First-principles data

VPt<sub>4</sub>Ge<sub>3</sub> [I4/mmm] | SCAN | net magnetic moment μ 0.26 Bohr magnetons per atom
Ni<sub>7</sub>Cu<sub>2</sub> [P-31m], at 12 GPa | LDA | net magnetic moment μ 0.36 Bohr magnetons per atom
TiTaFeCo [F-43m], -3% equibiaxial strain in (001) | LDA | net magnetic moment μ 0.10 Bohr magnetons per atom
LiCrS2 [P-3m1], on the lattice of LiCrSe2 | TASK | net magnetic moment μ 0.75 Bohr magnetons per atom
MgTiFe<sub>4</sub> [F-43m], +1% strain along [111], no Poisson relaxation | r2SCAN+rVV10 (remark: doubtful) | net magnetic moment μ 1.25 Bohr magnetons per atom
ZrRuFeSn [F-43m], at the lattice parameters of ZrRuFeGe | MS2 | net magnetic moment μ 0.00 Bohr magnetons per atom
Co7Ga3 [C2/m] | HSE | net magnetic moment μ 1.25 Bohr magnetons per atom
Co3Ni3Al5Ge [Cmm2], on the lattice of Co3Ru3Al5Ge | r²SCAN | net magnetic moment μ 0.23 Bohr magnetons per atom
ilmenite-type nickel titanium oxide, +1% uniaxial deformation along [0001] | GGA-PBEsol | net magnetic moment μ 0.40 Bohr magnetons per atom [experiment: unstrained NiTiO3 (R-3): saturation moment per atom 0.446 μB (in a saturating field, 1.5 K, pulsed-field magnetisation)]
Fe2CoCuB4 [Imm2], -2.4% uniaxial strain along [100] | AM05 | net magnetic moment μ 0.17 Bohr magnetons per atom
Sc<sub>2</sub>FeCo<sub>3</sub> [R-3m] | WC | net magnetic moment μ 0.49 Bohr magnetons per atom
Sc<sub>4</sub>ZrFe<sub>5</sub> [P4/mmm], at 4 GPa | HSE (remark: doubtful) | net magnetic moment μ 0.87 Bohr magnetons per atom
UPdSb<sub>2</sub> [P4/nmm] | mBEEF | net magnetic moment μ 0.00 Bohr magnetons per atom
PdNi2In [P4/mmm], +2% biaxial strain in the (001) plane, other dimensions held | GGA-PBEsol | net magnetic moment μ 0.15 Bohr magnetons per atom
Na<sub>2</sub>UO<sub>3</sub> [C2/m] | mBEEF (remark: doubtful: the cell isn't fully relaxed) | net magnetic moment μ 0.33 Bohr magnetons per atom
MnCo<sub>2</sub>PtNi<sub>4</sub> [P4/mmm] | GGA-PBEsol | net magnetic moment μ 1.09 Bohr magnetons per atom
PuB12 [Fm-3m], +1% uniaxial strain along [001] | HSE12s | net magnetic moment μ 0.35 Bohr magnetons per atom
VCrCl<sub>4</sub>I<sub>2</sub> [C2/m] | rVV10 (remark: not the ground state) | net magnetic moment μ 0.62 Bohr magnetons per atom
Hf<sub>2</sub>TiO<sub>5</sub> [Cmc2<sub>1</sub>], at 6 GPa | GGA-PBEsol (remark: doubtful: it relaxed to a cell whose proportions differ from the given one's by over 8%) | net magnetic moment μ 0.08 Bohr magnetons per atom
Co<sub>2</sub>IrNi<sub>3</sub>Ga<sub>2</sub> [P-4m2] | GGA-PBEsol | net magnetic moment μ 0.53 Bohr magnetons per atom
TaIrCo<sub>4</sub> [F-43m], (001) plane strained biaxially by +1.5%, remaining dimensions unchanged | HSE | net magnetic moment μ 1.32 Bohr magnetons per atom
MnAl<sub>2</sub>Ge [Cmcm], ferromagnetic (001) planes stacked antiferromagnetically | r²SCAN | net magnetic moment μ 0.00 Bohr magnetons per atom
VPt3Se4Te4 [P3m1], spins alternating (0001) planes | r2SCAN+D3(BJ) | net magnetic moment μ 0.00 Bohr magnetons per atom
Ru<sub>2</sub>Co<sub>3</sub>Ni [Pm], at 4.5 GPa | r²SCAN | net magnetic moment μ 1.07 Bohr magnetons per atom